{"compound": "Rb2OsF2Br4", "space_group": "C2/m", "system": "point defect Ga_Os, 1/4 substitution", "method": "DFT-HSE06", "calculated maximum gap around the Fermi energy [eV]": 1.054, "calculated electronic gap between occupied and empty levels [eV]": 0.000, "net spin magnetic moment per cell [μ_B]": 7, "highest spin magnetic moment among all atomic sites [μ_B]": 1.512}
{"compound": "W3Mo2S5Se5", "space_group": "Cm", "system": "neutral point defect V_S (site 1 of 5), supercell size: 30 atoms", "method": "revM11", "calculated maximum gap around the Fermi energy [eV]": 5.230, "calculated electronic gap between occupied and empty levels [eV]": 5.230}
{"compound": "K2NaGaI4", "space_group": "P2/m", "method": "DFT-PBEsol", "calculated maximum gap around the Fermi energy [eV]": 2.890, "calculated electronic gap between occupied and empty levels [eV]": 2.890}
{"compound": "LuAlB2O6", "space_group": "R-3", "method": "DFT (LDA)", "calculated maximum gap around the Fermi energy [eV]": 5.605, "calculated electronic gap between occupied and empty levels [eV]": 5.605}
{"compound": "KHBrI", "space_group": "Pm", "system": "point defect Cl_I, 1/8 substitution", "method": "DFT-PBEsol", "calculated maximum gap around the Fermi energy [eV]": 3.783, "calculated electronic gap between occupied and empty levels [eV]": 3.783}
{"compound": "Ruddlesden-Popper Sr2TiO4", "space_group": "I4/mmm", "system": "Cu substituting for Ti, 1 in 5", "experiment": "undoped Sr2TiO4 (I4/mmm): band gap 3.52 eV (powder, 295 K, diffuse reflectance)", "method": "DFT-PBEsol", "calculated maximum gap around the Fermi energy [eV]": 1.502, "calculated electronic gap between occupied and empty levels [eV]": 0.135}
{"compound": "rutile germanium dioxide", "space_group": "P42/mnm", "system": "point defect Be_Ge, 1/8 substitution", "experiment": "undoped GeO2 (rutile, P42/mnm): band gap 4.68 eV (10 K, optical absorption)", "method": "HISS", "calculated maximum gap around the Fermi energy [eV]": 3.754, "calculated electronic gap between occupied and empty levels [eV]": 0.000, "net spin magnetic moment per cell [μ_B]": 2, "highest spin magnetic moment among all atomic sites [μ_B]": 0.555}
{"compound": "HgZnC4N4S4", "space_group": "P1", "method": "DFT-r2SCAN", "calculated maximum gap around the Fermi energy [eV]": 2.862, "calculated electronic gap between occupied and empty levels [eV]": 2.862}
{"compound": "Cd3HgS3Se", "space_group": "Amm2", "system": "neutral Hg-on-Se antisite, 32-atom cell", "method": "DFT-PBEsol", "calculated maximum gap around the Fermi energy [eV]": 0.605, "calculated electronic gap between occupied and empty levels [eV]": 0.000}
{"compound": "alpha-tungsten trioxide", "space_group": "P4/nmm", "experiment": "WO3 (monoclinic, P21/c): band gap 2.8 eV", "method": "DSH", "calculated maximum gap around the Fermi energy [eV]": 2.389, "calculated electronic gap between occupied and empty levels [eV]": 2.389}
{"compound": "RbH3O2", "space_group": "Cmc21", "system": "Cs substituting for Rb, 1 in 6", "method": "DD-r2SCANH", "calculated maximum gap around the Fermi energy [eV]": 8.402, "calculated electronic gap between occupied and empty levels [eV]": 8.402}
{"compound": "BaHAt", "space_group": "P4/nmm", "system": "neutral point defect Ba_i, supercell size: 24 atoms", "method": "DD-r2SCANH", "calculated maximum gap around the Fermi energy [eV]": 2.867, "calculated electronic gap between occupied and empty levels [eV]": 0.000, "net spin magnetic moment per cell [μ_B]": 2, "highest spin magnetic moment among all atomic sites [μ_B]": 0.142}
{"compound": "beta-lithium orthotantalate", "system": "vanadium substituting for Ta, 1/4 substitution", "experiment": "undoped Li3TaO4 (C2/c): smallest direct gap 4.85 eV (diffuse reflectance)", "method": "r2SCAN+D3(BJ)-ATM", "calculated maximum gap around the Fermi energy [eV]": 3.127, "calculated electronic gap between occupied and empty levels [eV]": 3.127}
{"compound": "ordered Ge0.7Si0.3", "space_group": "I-4m2", "method": "GFN1-xTB (tight binding)", "calculated maximum gap around the Fermi energy [eV]": 0.216, "calculated electronic gap between occupied and empty levels [eV]": 0.216}
{"compound": "NaInP", "space_group": "C2/m", "method": "DFT-HSE06", "calculated maximum gap around the Fermi energy [eV]": 0.978, "calculated electronic gap between occupied and empty levels [eV]": 0.978}
{"compound": "PbCdS2", "space_group": "Cm", "method": "DFT-HSE06", "calculated maximum gap around the Fermi energy [eV]": 1.670, "calculated electronic gap between occupied and empty levels [eV]": 1.670}